First-principles data

Nb$_{4}$ZnGaC$_{2}$ (P-6m2, No. 187); PBEsol; DOS within ~0.2 eV of E$_{F}$: 0.392 states/eV per atom; modulus of rigidity (Hill average): 108.8 GPa; Hill Young's modulus E$_{H}$: 271.6 GPa; c$_{11}$: 337.1 GPa; c$_{12}$: 103.0 GPa; c$_{13}$: 118.9 GPa
TiPdGe (P-62m, No. 189), +1% uniaxial deformation along [11-20], cell otherwise fixed; r2SCAN; average nearest-neighbour interatomic distance: 2.568 Å; shortest Ge nearest-neighbour distance: 2.483 Å; largest Ge–ligand distance in the first coordination shell: 2.740 Å
Pt$_{2}$AgAu (P2/m, No. 10); LDA; shear sound speed (polycrystalline): 1.854 km/s; Debye temperature from elastic constants: 250.2 K
tetragonal KZn2AlO4 (I-42m); PBEsol; lowest optical-branch frequency at the BZ center (negative for an imaginary mode): 128.8 cm-1; orientationally averaged electronic relative permittivity ε$_{r}$,∞: 3.841; zero-frequency electronic refractive index (directional average): 1.960; birefringence n$_{∥}$ − n$_{⊥}$ relative to the optic axis: -0.080
AlNbO$_{4}$ (Cmmm, No. 65), uniaxial strain ∥ [100]: -3%; HSE06; cell volume per atom: 10.0 Å³ per atom
CrW$_{2}$Ni$_{9}$ (P-3m1, No. 164); OFR2 (remark: doubtful: it includes the strain energy of another functional's geometry); mixing energy relative to CrNi$_{3}$ and WNi$_{3}$ in the Pm-3m structure: -51.41 meV atom⁻¹
α-CdSO4 (Pmn2_1); DD-r2SCANH; calculated smallest valence-to-conduction band gap at the same k-point: 7.581 eV
KBaAs (F-43m, No. 216); PET-OMat-S (machine-learned potential) (remark: without LO-TO splitting); top zone-centre optical mode: 122 cm-1
BaPtZn (P6$_{3}$/mmc, No. 194), uniaxial strain ∥ [11-20]: -1%; HSE06; lowest optical-branch frequency at the BZ center (negative for an imaginary mode): 48.06 cm-1
La$_{4}$P$_{3}$Se (I4/mmm, No. 139), cell parameters taken from Y$_{4}$P$_{3}$Se; vdW-DF; DOS within ~0.2 eV of E$_{F}$: 0.243 states/eV per atom
zircon-type LuPO4 (I41/amd), at 8 GPa; optB88-vdW; cell volume per atom: 11.1 Å³ per atom [lab value: LuPO4 (I41/amd) at ambient pressure: volume = 11.44 Å³/atom (298 K, diffraction)]
AgAlTe$_{2}$O$_{8}$ (C2/m, No. 12); MACE-MPA-0 (machine-learned potential) (remark: without LO-TO splitting); top zone-centre optical mode: 789 cm-1
Ba$_{3}$Lu$_{2}$O$_{7}$ (I4/mmm, No. 139), under biaxial strain of -1% in the (110) plane; MACE-MPA-0 (machine-learned potential); cell volume per atom: 17.1 Å³ per atom
PoGa2S4 (I4/m); r2SCAN+D3(BJ); lowest optical-branch frequency at the BZ center (negative for an imaginary mode): 97.59 cm-1; orientationally averaged electronic relative permittivity ε$_{r}$,∞: 6.898; zero-frequency electronic refractive index (directional average): 2.626; birefringence n$_{∥}$ − n$_{⊥}$ relative to the optic axis: -0.346
TiSi (P4/mmm); HSE06; cell volume per atom: 14.3 Å³ per atom
HfPtSe$_{3}$Te (P3m1, No. 156); r2SCAN+rVV10; cell volume per atom: 25.1 Å³ per atom
BeCdO$_{2}$ (P-4m2, No. 115); r2SCAN; cell volume per atom: 10.7 Å³ per atom
Mg$_{2}$SiO$_{4}$ (P-3m1, No. 164), under biaxial strain of +1% in the (0001) plane; r2SCAN+D3(BJ)-ATM; strain energy per atom: 1.582 meV atom⁻¹; ⟨σ$_{∥}$⟩ (tension positive): 2.406 GPa
MgRh$_{2}$In (P4/mmm, No. 123); HSE06 (remark: without LO-TO splitting); top zone-centre optical mode: 288 cm-1
Li$_{2}$NaTaS$_{4}$ (P-42m, No. 111), (001)-plane biaxial strain: +4.5%, cell clamped out of plane; PBEsol0; calculated bandgap energy: 4.88 eV
ScInAl$_{2}$N$_{4}$ (P-4m2, No. 115), under biaxial strain of -2.4% in the (100) plane; rSCAN; cell volume per atom: 12.2 Å³ per atom
rhombohedral BiFeO$_{3}$; LAK; largest atomic spin magnetic moment: 4.021 μ_B [lab value: ordered moment = 3.9 μB (for Fe, give or take 0.2, including the spin that spreads onto neighbouring oxygen, at 5 K, by inelastic neutron scattering, on a single crystal)]
Fr$_{2}$AsOCl$_{4}$F (I4mm, No. 107); r2SCAN; cell volume per atom: 29.6 Å³ per atom
Ba$_{2}$MgP$_{2}$ (Cmc2$_{1}$, No. 36); PBEsol; electron effective mass: 0.44 mₑ
Ta$_{5}$Cu (C2/m, No. 12); HSE12s; DOS within ~0.2 eV of E$_{F}$: 0.704 states/eV per atom
Mg$_{2}$ZnO$_{3}$ (Cc, No. 9), under biaxial strain of -1.2% in the (001) plane; rigid-ion Morse (force field); strain energy per atom: 2.483 meV atom⁻¹; ⟨σ$_{∥}$⟩ (tension positive): -2.795 GPa
Ti$_{2}$GaN (R-3m, No. 166), P = 5 GPa; rev-vdW-DF2; cell volume per atom: 12.6 Å³ per atom
Cu2As (P4/nmm); N12-SX; calculated bandgap energy: 0.00 eV
CuGa$_{3}$P$_{2}$Te$_{2}$ (P-4m2, No. 115); HSE06; heat of formation: -0.43 eV per atom
BaZnBO$_{3}$F (P-6, No. 174); RPA@r2SCAN; heat of formation: -2.84 eV per atom
Al$_{3}$B$_{3}$As$_{4}$Sb$_{2}$ (P3m1, No. 156), under biaxial strain of -1.5% in the (0001) plane; SG4; strain energy per atom: 4.460 meV atom⁻¹; ⟨σ$_{∥}$⟩ (tension positive): -2.483 GPa
MgCd$_{2}$Hg$_{2}$Se$_{5}$ (I-4m2, No. 119), uniaxial strain ∥ [110]: -2.4%; HSE06; lowest optical-branch frequency at the BZ center (negative for an imaginary mode): 22.22 cm-1